Calculated properties

L10 TiGa by MACE-MPA-0 (machine-learned potential) → cell volume per atom 16 Å^3/atom
LaAuGe (P6<sub>3</sub>mc, no. 186), P = 2 GPa by DFT (PBEsol) → cell volume per atom 22 Å^3/atom [experiment: LaAuGe (P63mc) at ambient pressure: volume = 23.45 Å³/atom (diffraction)]
zinc-blende GaN by r2SCAN+D4 → cell volume per atom 11 Å^3/atom [experiment: GaN (P63mc): volume = 11.52 Å³/atom (diffraction)]
InBPSb (R3m), +1.5% biaxial strain in the (0001) plane by PET-MAD-S 1.6 (machine-learned potential) → cell volume per atom 22 Å^3/atom
B3 BeS, -1.5% uniaxial strain parallel to [111] by DFT (PBEsol) → cell volume per atom 14 Å^3/atom
BeTaSi (P6<sub>3</sub>/mmc, no. 194) by DFT (PBEsol) → cell volume per atom 13 Å^3/atom
cubic Rb<sub>2</sub>Se by DFT-LDA → cell volume per atom 39 Å^3/atom [experiment: volume = 42.97 Å³/atom (diffraction)]
zinc-blende ZnS, -1% (001) biaxial strain by PET-OMAD-S (machine-learned potential) → cell volume per atom 19 Å^3/atom [experiment: unstrained ZnS (F-43m): volume = 19.84 Å³/atom (diffraction)]
elpasolite Cs<sub>2</sub>AgSbCl<sub>6</sub> by r2SCAN meta-GGA → cell volume per atom 31 Å^3/atom [experiment: volume = 30.32 Å³/atom (213 K, diffraction)]
zinc-blende ZnSe (F-43m), at 0.5 GPa by DFT (PBEsol) → cell volume per atom 22 Å^3/atom [experiment: ZnSe (F-43m) at ambient pressure: volume = 22.55 Å³/atom (diffraction)]
alpha-Sn (Fd-3m, no. 227), +2% uniaxial strain parallel to [111] by GFN1-xTB (tight binding) → cell volume per atom 35 Å^3/atom [experiment: unstrained Sn (Fd-3m): volume = 34.19 Å³/atom (diffraction)]
Ru2RhPt (I4/mmm) by DFT (PBE) → cell volume per atom 14 Å^3/atom